Simulation summary

PBEsol predicts that Sc6IrO12 in No. 148 (remark: doubtful: two programs disagree under PBEsol) has a largest spin moment on one atom of 1.268 μB. PBEsol+SOC predicts that rosiaite-type MnSb2O6 has a largest spin moment on one atom of 4.507 μB and a largest orbital moment on one atom, in size of 0.001 μB. Experiment gives MnSb2O6 (trigonal chiral P321) an ordered moment of 4.6 μB (for Mn, 2.6 K, neutron powder diffraction). PBEsol gives TmSeO3Cl (010) in No. 62 (film 10.3 angstroms in thickness) a largest spin moment on one atom of 1.808 μB. HISS predicts that LiCa2RuO6 in P21/c has a largest spin moment on one atom of 0.730 μB. r²SCAN+D3(BJ)-ATM predicts that K2VBr6 (111) in No. 225 (film 5.9 angstroms in thickness) has a largest spin moment on one atom of 1.171 μB. HSE06 gives InNiF6 in No. 148 a largest spin moment on one atom of 0.914 μB. r²SCAN+rVV10 predicts that a neutral P vacancy (next to 3 Al and 1 Ga) in InGa2Al3P6 in P3m1 (48-atom cell) has a largest spin moment on one atom of 0.086 μB. LDA gives ScVO3 in Pnma a largest spin moment on one atom of 1.969 μB. r²SCAN gives AmOCl (100) in No. 129 (film 7.9 angstroms in thickness) a largest spin moment on one atom of 6.027 μB. TASK gives Cs2MoF6 in No. 164 a largest spin moment on one atom of 1.804 μB. rVV10+SOC predicts that a 2D form of Li2UBr6 in No. 163 (1-layer-thick film) (remark: not the ground state) has a largest spin moment on one atom of 1.849 μB and a largest orbital moment on one atom, in size of 1.576 μB. PBEsol gives a lithium dopant on a scandium site in wolframite-type ScTaO4 (1-in-4 replacement) a largest spin moment on one atom of 0.356 μB. r²SCAN predicts that a gold dopant on a silicon site in 2H-SiC in No. 186 (1-in-36 replacement) has a largest spin moment on one atom of 0.429 μB. PBEsol predicts that ScCrO3 in Pnma (remark: not the ground state) has a largest spin moment on one atom of 2.430 μB. When it is measured, the ordered moment is 2.7 μB (for Cr, at 1.5 K, by neutron diffraction, on a powder). r²SCAN+rVV10 gives the (100) surface of K2CuVS4 in Fddd (5.3 Å film) a largest spin moment on one atom of 1.742 μB. LDA gives CoZnSnO4 in Imma a largest spin moment on one atom of 2.516 μB. HSE06 gives NiBi2F8 in No. 12 (remark: not the ground state) a largest spin moment on one atom of 1.808 μB. HSE06 predicts that Co2BiO6 (11-20) in No. 162 (film 9.7 angstroms in thickness) has a largest spin moment on one atom of 1.343 μB. HISS predicts that NaLi2CrO4 in I-42m has a largest spin moment on one atom of 0.875 μB. HSE06 predicts that FeCo2 in No. 164 has a largest spin moment on one atom of 3.345 μB. HLE17 predicts that ordered Rb0.5K0.5FeSe2 in No. 5 has a largest spin moment on one atom of 3.407 μB. r²SCAN+D3(BJ)+SOC predicts that a sheet of VPtSe3Te in Pm (1 layer) has a largest spin moment on one atom of 1.352 μB and a largest orbital moment on one atom, in size of 0.008 μB. TASK gives ScNiAlO4 in No. 74 (remark: not the ground state) a largest spin moment on one atom of 1.668 μB. AM05 predicts that the (11-20) surface of NiAgF2 in R-3m (8.7 Å film) has a largest spin moment on one atom of 1.618 μB.